hexagonal RaAlBO3F2 (P-62c, hexagonal) by r²SCAN => ΔEf -3.42 eV per atom
V2Fe3Pt4 (C2/m) by r²SCAN => magnitude of the spin contribution to the vanadium magnetic moment in the presence of SOC 1.66 μ_B, magnitude of the spin contribution to the platinum magnetic moment in the presence of SOC 0.18 μ_B, net spin moment with SOC 6.03 μB per formula unit
tetragonal CuPd4Ba2Ge3 (P-4m2, tetragonal) by r²SCAN => electron occupation of the 5p subshell per barium atom 6.0, centroid of the occupied Ba 5p PDOS (EF = 0) -13.23 eV, electron occupation of the 4d subshell per palladium atom 9.4, centroid of the occupied Pd 4d PDOS (EF = 0) -3.25 eV, electron occupation of the 3d subshell per copper atom 9.8, centroid of the occupied Cu 3d PDOS (EF = 0) -2.36 eV
tetragonal VCu3O4 (I-42m, tetragonal) by HSE06 => computed direct gap Eg^dir 2.00 eV, computed band gap in the presence of spin-orbit coupling 1.80 eV [observed: optical gap 1.17 eV (roughly, at an unstated temperature, by diffuse reflectance, on a powder)]
tetragonal BiPd4Sr2Sb3 (P-4m2, tetragonal) by HSE06 => computed band gap in the presence of spin-orbit coupling 0.00 eV
Pu2RuAg (P4/mmm) by r²SCAN => maximum ρλ over the transport axes 31.5 ×10⁻¹⁶ Ω m², spin polarization of the current -69 %
monoclinic URb3Cl7 (Cm, monoclinic) by HSE06 => computed bandgap energy 3.25 eV
tetragonal ScY3La12 (P4/mmm, tetragonal) by r²SCAN => La 5d projected DOS at the Fermi level (states/eV per La atom) 0.73, La 4f projected DOS at the Fermi level (states/eV per La atom) 0.083, Y 4d projected DOS at the Fermi level (states/eV per Y atom) 0.75, Sc 3d projected DOS at the Fermi level (states/eV per Sc atom) 0.68
orthorhombic SnPd5 (Cmme, orthorhombic) by r²SCAN => B0 174 GPa
orthorhombic Pt2MoGe2Si (Pmc2_1, orthorhombic) by r²SCAN => mean atoms-in-molecules (AIM) charge on Mo 0.47 e, mean atoms-in-molecules (AIM) charge on Pt -0.84 e, mean atoms-in-molecules (AIM) charge on Ge 0.39 e, mean atoms-in-molecules (AIM) charge on Si 0.45 e
RbBa2AcF8 (I-4m2) by r²SCAN => VB1–VB2 splitting 0.00 eV
trigonal Sn3Ca9O2 (P-3m1, trigonal) by r²SCAN => number of interstitial electrons per formula unit 0.98
tetragonal Ga2Ag2La (P4/nmm, tetragonal) by r²SCAN => La 5d projected DOS at the Fermi level (states/eV per La atom) 1.13, La 4f projected DOS at the Fermi level (states/eV per La atom) 0.10, Ag 4d projected DOS at the Fermi level (states/eV per Ag atom) 0.099, Ga 4s projected DOS at the Fermi level (states/eV per Ga atom) 0.045, Ga 4p projected DOS at the Fermi level (states/eV per Ga atom) 0.66
tetragonal MnCdCu2S4 (I-42m, tetragonal) by HSE06 => computed band gap in one spin channel 3.40 eV
rhombohedral Ta3MgCa4N8 (R-3m, rhombohedral) by r²SCAN => bare conduction-electron plasma energy Ep 3.40 eV, minimum unscreened plasma energy over polarizations 3.18 eV, lowest plasmon energy 1.16 eV, width of the transparency window above the plasmon 0.09 eV, opaque-surface solar absorptance α_sol 69 %, VLT (10 nm film) 72 %
Ba4Bi2O (I4mm) by r2SCAN+rVV10 shifted to the HSE06 gap => long-wavelength refractive index 2.97, optical permittivity ε_opt 8.84, n(589 nm) 3.67, birefringence Δn at long wavelengths 0.068, birefringence at 589 nm 0.480, photon energy at which the direct absorption coefficient reaches 1 μm⁻¹ 1.09 eV
tetragonal In6MgBa (P4/mmm, tetragonal) by r²SCAN => CIE 1976 lightness 85, a* coordinate in CIELAB color space 1, yellowness (b*) -1, C*ab 2
La3Zn3In2 (Cmcm) by r²SCAN => bare plasma frequency ωpl 2.29 eV, rms Fermi velocity ⟨v_F²⟩^(1/2) 2.89 ×10⁵ m/s, bulk resistivity × electron mean free path 28.6 ×10⁻¹⁶ Ω m², minimum plasma energy ħω_p 1.99 eV, ħω_p (max) 2.44 eV, ρλ product along the best axis 25.1 ×10⁻¹⁶ Ω m²
orthorhombic RhYSi (Pnma, orthorhombic) by r²SCAN => elastic constant C11 232 GPa, elastic constant C12 75.2 GPa, elastic constant C13 94.6 GPa, elastic constant C22 233 GPa, elastic constant C23 114 GPa, elastic constant C33 158 GPa
Nb2Cr3Mn (P63/mmc) by r²SCAN => net spin moment 0.00 μB per atom
C15H12N4 (P-1) by r2SCAN+rVV10 => effective electron mass at 12° to the b* axis 2.1 m₀, effective electron mass at 12° to the a direction 5.9 m₀, me* (5° from c*) 14 m₀
rhombohedral PuMnCa2O6 (R-3, rhombohedral) by r2SCAN+U shifted to the HSE06 gap => long-wavelength refractive index 2.55, optical permittivity ε_opt 6.51, n(589 nm) 3.19, birefringence Δn at long wavelengths 0.069, birefringence at 589 nm 0.178, photon energy at which the direct absorption coefficient reaches 1 μm⁻¹ 2.37 eV
Ti2PtCu3 (Fddd) by r²SCAN => average QTAIM atomic volume of Ti 9.9 Å³, average QTAIM atomic volume of Pt 21.8 Å³, average QTAIM atomic volume of Cu 13.6 Å³
rhombohedral YLaTeS (R3m, rhombohedral) by r2SCAN+rVV10 (remark: metallic, and in good metals electrons carry most of the heat) => B/G 1.77, vl 4.72 km/s, transverse speed of sound 2.68 km/s, Debye velocity 2.98 km/s, ΘD 295 K, lower limit of lattice thermal conductivity 0.62 W/m·K